GeF<sub>4</sub> [I-43m]; rev-vdW-DF2; V/N 16.6 Å3/atom [observed: volume 16.50 Å³/atom (diffraction)]